Simulation summary

formula, symmetry, case, expt., method, remark, result
B4 MgSe (101̄0), -, film thickness 11.0 Å, -, r2SCAN+D3(BJ), -, EA 3.27 eV
InGa5As6, Cm, "(010) surface, 6.1 Å film", -, PBEsol, -, ionization energy 5.07 eV
W2Si3Ge, Amm2, -, -, LAK, -, density of states within about 0.4 eV of the Fermi energy 0.109 states/eV per atom
cubic CdO (110), F4̄3m, film thickness 9.0 Å, "CdO (Fm-3m): mean surface energy = 0.5 J/m² (rough surface enthalpy from heat of dissolution of powder, heat of solution calorimetry)", SevenNet-l3i5 (machine-learned potential), -, surface energy 0.71 J/m²
monoclinic ordered Cd₀.₅Zn₀.₅Br₂, C2/m, "nanosheet, 1 layer thick", -, PBE+D3, -, EA 3.86 eV
rhombohedral CdHgZn₃S₅, R3m, -, -, PBEsol, -, second-order elastic constant C13 48.10 GPa; second-order elastic constant C33 130.6 GPa; second-order elastic constant C44 21.16 GPa
tetragonal scheelite BiVO4, I41/a, -, BiVO4 (Pbcn): volume = 13.51 Å³/atom (diffraction), PBE, -, atomic volume 13.1 Å³ per atom
tetragonal CuBS₂, I4̄2d, -, -, PBE, -, formation enthalpy -0.35 eV/atom
orthorhombic ScTaB₂ (110), Pmn2₁, film thickness 8.4 Å, -, PBE, -, density of states within about 0.2 eV of the Fermi energy 0.519 states/eV per atom
TlSe, I4/mcm, "(101) surface, 7.8 Å film", -, LDA, -, surface energy 0.50 J/m²
tetragonal WSi₂ (001), I4/mmm, film thickness 11.7 Å, -, rev-vdW-DF2, doubtful: it includes the strain energy of another functional's geometry, surface energy 2.73 J/m²
Pd (111), -, film thickness 4.6 Å, -, PBE, -, mean distance to the closest neighbouring atom 2.786 Å; slab thickness d between the centres of the outermost atoms 2.294 Å; minimum nearest-neighbour distance 2.786 Å